crystal & space group & case & theory & remark & calculated bandgap [eV] & expt. \\
\hline
trigonal NbHf$_{2}$S$_{3}$Te$_{3}$ & P3m1, trigonal & - & r2SCAN+rVV10 & - & 0.00 & - \\
Ba2LaTaO6 & R-3 & - & GGA-PBEsol & - & 3.69 & - \\
AlIn3Ge2S2 & C2 & - & GW (G0W0@HSE06) & - & 1.27 & - \\
orthorhombic ScYN$_{2}$ & Cmmm, orthorhombic & - & HSE & - & 0.98 & - \\
rhombohedral TiN & R3m, rhombohedral & - & r2SCAN+SOC & - & 0.00 & TiN (rock-salt (B1), Fm-3m): band gap 0 eV (a metal, no gap) \\
tetragonal GeS$_{2}$ & I$\bar{4}$2d, tetragonal & +2.4% equibiaxial strain in (110), other strain components zero & MGGAC & - & 3.65 & unstrained GeS2 (amorphous): optical gap 3.07 eV \\
tetragonal Bi$_{2}$CdSrCs$_{2}$ & P$\bar{4}$m2, tetragonal & same cell size and shape as Cs$_{2}$SrMgBi$_{2}$ & GGA-PBEsol & - & 0.25 & - \\
FrKI2 & R-3m & - & DD-r2SCANH & - & 6.15 & - \\
rhombohedral ordered Sn$_{0.5}$Ge$_{0.5}$S$_{0.25}$Te$_{0.75}$ & R3m, rhombohedral & under biaxial strain of -1.5% in the (0001) plane & HSE & - & 0.38 & - \\
rhombohedral ordered GaP$_{0.8}$Sb$_{0.2}$ & R3m, rhombohedral & - & HISS & - & 0.92 & - \\
cubic InSnAu$_{2}$ & Fm$\bar{3}$m, cubic & - & rMS-RPBEl & - & 0.00 & - \\
tetragonal ZnPt$_{2}$Rh & P4/mmm, tetragonal & - & SCAN & - & 0.00 & - \\
RbK3Zn2As2H2 & Pm & -2.4% uniaxial strain along [001] & GGA-PBEsol & - & 1.61 & - \\
IrSF & P3m1 & at 2 GPa & rVV10 & - & 0.93 & - \\
HfPdAgGa & F-43m & on the lattice of HfPdCuGa & HISS & - & 0.00 & - \\
trigonal Sc$_{2}$O$_{2}$Se & P$\bar{3}$m1, trigonal & same cell size and shape as Sc$_{2}$O$_{2}$S & HSE & - & 2.38 & - \\
tetragonal FeSr$_{2}$O$_{2}$F$_{2}$ & I4/mmm, tetragonal & - & HSE & doubtful & 1.95 & - \\
tetragonal AuRb$_{2}$H$_{5}$ & I4mm, tetragonal & - & WC & - & 1.81 & - \\
tetragonal FeO$_{2}$ & P4$_{2}$nm, tetragonal & - & r²SCAN & doubtful: so small a gap may close between the k-points & 0.07 & - \\
monoclinic InCl$_{2}$Br & Cm, monoclinic & - & B1WC & - & 4.27 & - \\
tetragonal GaAgGeSe$_{4}$ & I$\bar{4}$, tetragonal & - & GW (G0W0@HSE06) & - & 2.58 & Ag0.5Ga0.5Ge0.5Se2 (alloy, I-42d): band gap 2.01 eV (UV-Vis diffuse reflectance) \\
GeSiO4 & Cmmm & -2% biaxial strain in the (001) plane & r2SCANh & - & 5.31 & - \\
monoclinic ordered AlSb$_{0.6}$As$_{0.4}$ & Cm, monoclinic & under biaxial strain of +1.5% in the (001) plane & HSE & - & 1.70 & - \\
rhombohedral WCd$_{2}$MgO$_{6}$ & R3, rhombohedral & +3% shear deformation between [0001] and [11$\bar{2}$0] & r²SCAN & - & 2.95 & - \\